{"formula": "Sn2Ge2CSi7", "sg": "Cm", "xc": "DFT-PBE", "volume [A^3/atom]": 21.2}
{"formula": "InSb3Te6", "sg": "Pm", "xc": "PET-OMAD-S+D3(BJ) (machine-learned potential)", "compression modulus [GPa]": 49}
{"formula": "InGa₅PAs₅", "sg": "No. 8", "case": "neutral P-on-Ga antisite defect (site 2 of 5), 36-atom supercell", "xc": "DFT-PBE", "remark": "doubtful", "net magnetic moment of the simulation cell (spin only) [μ_B]": 0.227, "maximum spin magnetic moment on a single atom [μ_B]": 0.022}
{"formula": "Ag", "sg": "Fm-3m", "case": "(110) surface, 8.6 Å film", "xc": "SCC-DFTB (tight binding)", "DOS at EF [states/eV per atom]": 0.387}
{"formula": "chalcopyrite AgInSe₂", "case": "(110)-oriented surface, 12.9 Å thin film", "xc": "DFT-PBEsol", "E_vac − E_VBM [eV]": 5.54}
{"formula": "ZnCd3Se4", "sg": "I-42m", "case": "sheet, 1 layer", "xc": "PBE+D3(BJ)", "theoretical minimum direct band gap [eV]": 2.046}
{"formula": "tetragonal GeO₂", "case": "(110)-oriented surface, 15.7 Å thin film", "xc": "rigid-ion Morse (force field)", "surface energy per unit area [J m-2]": 1.92}
{"formula": "ZrTiVN₃", "sg": "No. 156", "case": "neutral N-site vacancy (next to 3 Ti and 3 V), 24-atom supercell", "xc": "DFT-PBE", "average nearest-neighbor outward relaxation at the defect site [Å]": 0.080, "max. displacement of host atoms [Å]": 0.098}
{"formula": "WMoAl₁₀", "sg": "No. 149", "case": "neutral Al-site vacancy (site 2 of 5), vs. pure elements, 36 atoms/cell", "xc": "DFT-PBEsol", "remark": "doubtful: it includes the strain energy of another functional's geometry", "formation energy E_f [eV]": 2.13}
{"formula": "Li₂AlGa₂As", "sg": "No. 156", "xc": "DFT-PBEsol", "electronic DOS in a window of about ±0.2 eV centered on the Fermi energy [states/eV per atom]": 0.205}
{"formula": "In₄GaP₅", "sg": "No. 44", "xc": "PET-MAD-S 1.6 (machine-learned potential)", "modulus of rigidity (Hill average) [GPa]": 33.95, "Young's modulus E in the Hill approximation [GPa]": 87.04}
{"formula": "Mo₄S₂Se₅Te", "sg": "No. 156", "case": "P dopant on a S site (site 1 of 2), sublattice concentration 1/6", "xc": "MACE-MPA-0+D3(BJ) (machine-learned potential)", "energy of substitution [eV]": 1.60}
{"formula": "KC", "sg": "Immm", "case": "(100) surface, 4.7 Å film", "xc": "DFT-PBEsol", "surface energy per unit area [J m-2]": 0.28}
{"formula": "NaHfGa₈", "sg": "No. 12", "xc": "DFT-PBEsol", "heat of formation [eV/atom]": -0.10}
{"formula": "1T-SnSSe", "case": "nanosheet, 3 ML", "xc": "DFT (LDA)", "remark": "doubtful", "CBM depth below vacuum [eV]": 5.22}
{"formula": "Zn₃SSeTe", "sg": "No. 156", "case": "neutral Zn-site vacancy (next to 4 Te), 36-atom supercell", "xc": "DFT-PBE", "average nearest-neighbor outward relaxation at the defect site [Å]": -0.263, "max. displacement of host atoms [Å]": 0.289}
{"formula": "Ge5Si", "sg": "P3m1", "case": "As substituting for Si (site 2 of 2), 1 in 6", "xc": "DFT (LDA)", "remark": "doubtful", "net magnetic moment of the simulation cell (spin only) [μ_B]": 0.000, "maximum spin magnetic moment on a single atom [μ_B]": 0.000}
{"formula": "Mg₂SnSiN₄", "sg": "No. 82", "case": "neutral Mg-site vacancy (site 2 of 2), vs. pure elements, 40 atoms/cell", "xc": "DFT-PBEsol", "remark": "doubtful: it includes the strain energy of another functional's geometry", "formation energy E_f [eV]": 6.14}
{"formula": "HfZr₂TiO₈", "sg": "No. 3", "xc": "DFT-PBEsol", "theoretical largest gap near EF [eV]": 2.987, "theoretical ε(lowest unoccupied) − ε(highest occupied) [eV]": 2.987}
{"formula": "Ti₄Nb₃Al₉", "sg": "No. 123", "case": "neutral Ti-on-Al antisite defect (next to 8 Al and 4 Ti), vs. pure elements, 32 atoms/cell", "xc": "DFT-r2SCAN", "formation energy E_f [eV]": -0.83}
{"formula": "tetradymite-type Sb₂SeTe₂", "case": "nanosheet, 2 ML", "xc": "PBE+D3(BJ)", "theoretical minimum direct band gap [eV]": 0.438, "observed": "bulk Sb2SeTe2 (R-3m): band gap = 0.34 eV (296 K, optical transmission)"}
{"formula": "TiO₂", "case": "(100)-oriented film, thickness: approx. 9 Å", "xc": "DFT-PBE", "CBM depth below vacuum [eV]": 5.28}
{"formula": "TiNbGe₄", "sg": "No. 22", "case": "(110)-oriented surface, 6.5 Å thin film", "xc": "DFT-PBE", "electronic DOS in a window of about ±0.2 eV centered on the Fermi energy [states/eV per atom]": 0.515}
{"formula": "Co₂GaAl", "sg": "No. 123", "case": "(110)-oriented surface, 4.1 Å thin film", "xc": "DFT-PBE", "mean NN distance [Å]": 2.477, "separation of the film's two opposite outermost atomic planes [Å]": 2.473, "shortest nearest-neighbor distance [Å]": 2.467}